{"compound": "Mn6 Sn6 Y1", "space_group": "P6/mmm", "method": "r²SCAN", "B_0 [GPa]": 58}
{"compound": "Fe3 Mn1 Ta2", "space_group": "P63/mmc", "method": "r²SCAN", "B_0 [GPa]": 182}
{"compound": "Ag1 Ga1 Te3 Zn1", "space_group": "C2221", "method": "r2SCAN+rVV10", "B_0 [GPa]": 50}
{"compound": "C2 Er1 Fe1", "space_group": "Amm2", "method": "r²SCAN", "B_0 [GPa]": 163}
{"compound": "Zr2SiAs3", "space_group": "P-4m2", "method": "r²SCAN", "B_0 [GPa]": 120}
{"compound": "trirutile CoTa2O6", "method": "r2SCAN+U", "B_0 [GPa]": 207}
{"compound": "perovskite SrHfS3", "space_group": "Pnma", "method": "r2SCAN+rVV10", "B_0 [GPa]": 81}
{"compound": "Mo1 N4 Sc3", "space_group": "P-1", "method": "r²SCAN", "B_0 [GPa]": 238}
{"compound": "AlMoO3", "space_group": "P21/m", "method": "r2SCAN+U", "B_0 [GPa]": 126}
{"compound": "Cs1 Mg4 P3", "space_group": "P4/mmm", "method": "r²SCAN", "B_0 [GPa]": 33}
{"compound": "Pt2AgGa", "space_group": "P4/mmm", "method": "r²SCAN", "B_0 [GPa]": 190}
{"compound": "Y3SiS2", "space_group": "Immm", "method": "r²SCAN", "B_0 [GPa]": 84}
{"compound": "KGeON", "space_group": "Pca21", "method": "r²SCAN", "B_0 [GPa]": 82}
{"compound": "monoclinic Gd2O3", "space_group": "C2/m", "experiment": "bulk modulus = 114 GPa (powder, sonic resonance)", "method": "r²SCAN", "B_0 [GPa]": 146}
{"compound": "SrPd4Ga6", "space_group": "P-6m2", "method": "r²SCAN", "B_0 [GPa]": 107}
{"compound": "Ca1 Ga1 P1", "space_group": "Pnma", "method": "r²SCAN", "B_0 [GPa]": 58}
{"compound": "Li7 O6 Sb1", "space_group": "R3", "method": "r²SCAN", "B_0 [GPa]": 98}
{"compound": "Ba2InPb", "space_group": "Amm2", "method": "r2SCAN+rVV10", "B_0 [GPa]": 27}
{"compound": "Al2 Cu1 Mn1", "space_group": "I4/mmm", "method": "r²SCAN", "B_0 [GPa]": 109}
{"compound": "Sc3GaO6", "space_group": "Cmc21", "method": "r²SCAN", "B_0 [GPa]": 173}
{"compound": "HfZr2N", "space_group": "Cmc21", "method": "r²SCAN", "B_0 [GPa]": 139}
{"compound": "Au4 La3 Si4", "space_group": "Immm", "method": "r2SCAN+rVV10", "B_0 [GPa]": 109}
{"compound": "black P", "experiment": "bulk modulus = 30.4 GPa (black, 298 K, isothermal)", "method": "r2SCAN+rVV10", "B_0 [GPa]": 35}
{"compound": "Ca1 Ge3 Sr4", "space_group": "I4/mcm", "method": "r²SCAN", "B_0 [GPa]": 35}
{"compound": "Hg1 N1 Sr3", "space_group": "Pm-3m", "method": "r²SCAN", "B_0 [GPa]": 42}
{"compound": "calcite-type VBO3", "space_group": "R-3c", "method": "r²SCAN", "B_0 [GPa]": 206}
{"compound": "Hf1 In1 N1 Ti1", "space_group": "P-3m1", "method": "r²SCAN", "B_0 [GPa]": 151}
{"compound": "Cd1 Na4 O3", "space_group": "Cc", "method": "r²SCAN", "B_0 [GPa]": 49}
{"compound": "LiCoMnO4", "space_group": "P4122", "method": "r²SCAN", "B_0 [GPa]": 161}
{"compound": "Nb2 S10 Sb1", "space_group": "P21212", "method": "r2SCAN+D4", "B_0 [GPa]": 12}
{"compound": "Co3Si", "space_group": "P63/mmc", "method": "LDA", "B_0 [GPa]": 294}
{"compound": "Hf1 O4 Zn2", "space_group": "C2/m", "method": "r²SCAN", "B_0 [GPa]": 111}